Computed values

Task: estimate the PET-OMAD-S (machine-learned potential) result for Cs₂GeClBr₃ [Immm].
Answer: bulk modulus 18 GPa

Q: What does DFT (PBEsol) give for MnTe (manganese telluride) [P6₃/mmc] (remark: not the ground state)?
A: The bulk modulus is 45 GPa.
When MnTe (F-43m) is measured, the bulk modulus is 37 GPa (film, from Brillouin-scattering elastic constants).

Task: estimate the PET-OMat-S (machine-learned potential) result for indium antimonide-I.
Answer: bulk modulus 37 GPa
When it is measured, the bulk modulus is 46.9 GPa (298 K, adiabatic).

Q: What does PET-MAD-S 1.6 (machine-learned potential) give for Ag₂CuAsSe₄ [Aem2]?
A: The bulk modulus is 46 GPa.

Task: estimate the DFT (PBEsol) result for Zr3Ta5N8 [Amm2] (on the lattice of Ta5Nb3N8).
Answer: bulk modulus 381 GPa

Q: What does DFT (PBEsol) give for Lu3ZrRu4 [C2/m]?
A: The bulk modulus is 155 GPa.

Task: estimate the SevenNet-0 (machine-learned potential) result for Na2O [R-3m].
Answer: bulk modulus 19 GPa
In the lab, Na2O (Fm-3m) shows a bulk modulus of 55.6 GPa (synchrotron powder X-ray diffraction in a diamond anvil cell).

Q: What does PET-MAD-S 1.6 (machine-learned potential) give for Ta3TiC2Ge2 [P3m1]?
A: The bulk modulus is 178 GPa.

Task: estimate the PET-OMat-S (machine-learned potential) result for Co₂Pt₇ [P3̄1m].
Answer: bulk modulus 219 GPa

Task: estimate the PET-OMat-S (machine-learned potential) result for Cs₂RbIrF₆ [I4/m].
Answer: bulk modulus 33 GPa

Q: What does DFT (r2SCAN) give for Nb₄Ta₃Mo₂ [P3̄m1] (in the unit cell of Nb₄W₃Mo₂)?
A: The bulk modulus is 236 GPa.

Q: What does DFT (PBEsol) give for Sr₂Ca₃Ir₂ [C2/m]?
A: The bulk modulus is 38 GPa.

Task: estimate the DFT (PBEsol) result for Cs₂FeSe₂O₆ [R3̄m].
Answer: bulk modulus 47 GPa

Q: What does DFT (PBEsol) give for NiV₂S₄ [C2/m] (in the unit cell of NiAl₂S₄)?
A: The bulk modulus is 60 GPa.

Task: estimate the DFT (PBEsol) result for Au2GaGe2 [Cmc21].
Answer: bulk modulus 83 GPa

Task: estimate the DFT (PBEsol) result for MoNi4 [R-3m].
Answer: bulk modulus 226 GPa

Q: What does MACE-MPA-0 (machine-learned potential) give for YSc₄AlN₆ [P3m1]?
A: The bulk modulus is 189 GPa.

Q: What does DFT (r2SCAN) give for Rb₂SnSe₂O₈ [R3̄m]?
A: The bulk modulus is 44 GPa.

Task: estimate the rev-vdW-DF2 result for GeTeS₄ [P2/m] (in the unit cell of SnTeS₄).
Answer: bulk modulus 22 GPa

Task: estimate the DFT (PBEsol) result for Ga₂Al₄As₃Sb₃ [P3m1].
Answer: bulk modulus 59 GPa

Q: What does DFT (r2SCAN) give for PbTe (lead telluride) [P6₃/mmc]?
A: The bulk modulus is 42 GPa.
Experiment gives PbTe (6-coordinated, Fm-3m) a bulk modulus of 38.9 GPa.

Q: What does rVV10 give for TaNbTe₄ [R3m]?
A: The bulk modulus is 39 GPa.

Q: What does hybrid DFT (HSE06) give for Mn₂B₃ [P6₃/mmc]?
A: The bulk modulus is 322 GPa.

Task: estimate the PET-OMat-S (machine-learned potential) result for BaN6 [P21/m].
Answer: bulk modulus 33 GPa
Measurements on it find a bulk modulus of 42 GPa.

Task: estimate the DFT (PBEsol) result for Co₅Ti₆ [Immm] (in the unit cell of Co₅Al₆).
Answer: bulk modulus 246 GPa

Task: estimate the DFT (PBEsol) result for Co2NiAg [P21/m].
Answer: bulk modulus 184 GPa

Q: What does hybrid DFT (HSE06) give for MoZn5 [P-62m]?
A: The bulk modulus is 106 GPa.

Task: estimate the DFT (PBEsol) result for HfTa₃ [Fm3̄m].
Answer: bulk modulus 176 GPa

Q: What does DFT (PBEsol) give for V3NbNi2 [P4/mmm]?
A: The bulk modulus is 201 GPa.

Task: estimate the PET-MAD-S 1.6 (machine-learned potential) result for Y₃GaSe₂ [Immm].
Answer: bulk modulus 72 GPa

Task: estimate the MACE-MPA-0+D3(BJ) (machine-learned potential) result for Pb₂HfTiO₆ [Fm3̄m].
Answer: bulk modulus 178 GPa

Q: What does DFT (PBEsol) give for Nb₅Ir [C2/m]?
A: The bulk modulus is 217 GPa.